Calculated properties

| Crystal | Space group | Case | Theory | Remark | Result | measured |
|---|---|---|---|---|---|---|
| SiO2 | Fd-3m | at 3 GPa | HSE06 | - | calculated energy gap 7.17 eV | SiO2 (amorphous) at ambient pressure: band gap = 9.1 eV |
| orthorhombic Ti2GaAl | Cmmm | +1.5% uniaxial strain along [010] | PET-OMat-S (machine-learned potential) | - | energy difference ΔE with respect to the unstrained lattice 1.319 meV atom⁻¹; σ_uniaxial (tensile > 0) 1.790 GPa | - |
| orthorhombic Sn2BiTaO6 | Pmm2 | - | r²SCAN+rVV10 | - | mean atomic volume 16.1 A^3/atom | - |
| orthorhombic Mn2FePt3 | Cmmm | on the lattice of Mn2FeNi3 | LDA | - | avg. NN distance rNN 2.364 Å; average distance from the Pt site to its 12 nearest neighbors 2.428 Å | - |
| rhombohedral Mn2STe | R3m | - | revTPSS | - | magnetic moment 2.46 μ_B/atom | - |
| monoclinic Mg3CdO4 | Cm | at 4 GPa | PBEsol | - | calculated energy gap 1.40 eV | - |
| TlInTe3 | R3m | - | LDA | - | bulk modulus B0 50 GPa | - |
| rhombohedral La2LuAlO6 | R-3 | -0.75% biaxial strain in the (0001) plane | PBE | - | lattice parameter along the a axis 5.674 Å; c lattice constant 13.76 Å; theoretical density 7.479 g/cc; avg. NN distance rNN 2.049 Å; shortest center-to-vertex distance in the Lu coordination polyhedron 2.166 Å; d_max from Lu to its first coordination shell 2.166 Å | - |
| rhombohedral RuNi | R-3m | +3% biaxial strain in the (0001) plane | LAK | - | DOS near EF (about ±0.2 eV) 1.234 states/eV per atom; average vF 4.086 10⁵ m/s; energy difference ΔE with respect to the unstrained lattice 33.94 meV atom⁻¹; mean in-plane stress (negative in compression) 12.85 GPa | - |
| tetragonal CuGaO2 | I4mm | at 16 GPa | PBE+D3(BJ) | doubtful: the average over energy may be far from the value at the Fermi level itself, and can even change the other way | DOS near EF (about ±0.2 eV) 0.239 states/eV per atom | - |
| galena (PbS) | Fm-3m | +2.25% biaxial strain in the (001) plane, other dimensions held | MACE-MPA-0 (machine-learned potential) | - | energy difference ΔE with respect to the unstrained lattice 10.32 meV atom⁻¹; mean in-plane stress (negative in compression) 2.513 GPa | - |
| hexagonal MgMn6Sn6 | P6/mmm | - | r2SCAN | - | maximum local spin moment 2.934 Bohr magnetons | ordered moment = 2.32 μB (powder, for Mn, 2 K, neutron diffraction) |
| trigonal Ge2Al2S5 | P-3m1 | - | PBE | doubtful: it includes the strain energy of another functional's geometry | E_f -0.62 eV atom⁻¹ | - |
| Pd4GeSi3 | Pm | - | r2SCAN | - | lattice parameter along the a axis 5.622 Å; lattice constant b 3.489 Å; c lattice constant 6.173 Å; theoretical density 7.989 g/cc; avg. NN distance rNN 2.447 Å; cell angle beta (conventional cell) 90.03 ° | - |
| monoclinic FeTi2S2Se2 | C2/m | - | GFN1-xTB (tight binding) | doubtful: it relaxed to a cell whose proportions differ from the given one's by over 8% | mean atomic volume 16.1 A^3/atom | - |
| hexagonal TeP2 | P63/mmc | - | HSE03 | - | calculated energy gap 0.00 eV | - |
| monoclinic AlCl3 | C2/m | +1.5% biaxial strain in the (001) plane, other dimensions held | PBE | - | calculated energy gap 5.13 eV | - |
| Nb2WMoSe8 | Pmm2 | +0.5% biaxial strain in the (010) plane | rev-vdW-DF2 | - | mean atomic volume 21.3 A^3/atom | - |
| ZnGeTi2O6 | R3 | -1% biaxial strain in the (0001) plane | PET-MAD-S 1.6 (machine-learned potential) | - | mean atomic volume 11.0 A^3/atom | - |
| tetragonal PtNiGa2 | P4/mmm | - | PBEsol | without LO-TO splitting | highest-frequency Γ mode without LO–TO splitting 227 cm-1 | - |
| Cd2ZnS2Se | Imm2 | +3% uniaxial strain along [100] | PBEsol | - | mh* (harmonic average over directions) 0.279 m_e; energy difference ΔE with respect to the unstrained lattice 3.506 meV atom⁻¹; σ_uniaxial (tensile > 0) 1.663 GPa | - |
| TaNbCo4 | F-43m | spins ferromagnetic | PBEsol | - | DOS near EF (about ±0.2 eV) 1.538 states/eV per atom; maximum local spin moment 0.002 Bohr magnetons; electron spin polarization in an energy window around EF -1.12 % | - |
| Sc4ZnPb | P-6m2 | - | PBE | - | mean atomic volume 22.6 A^3/atom | - |
| elpasolite Cs2LiLaCl6 | Fm-3m | - | RPBE | - | mean atomic volume 34.7 A^3/atom | - |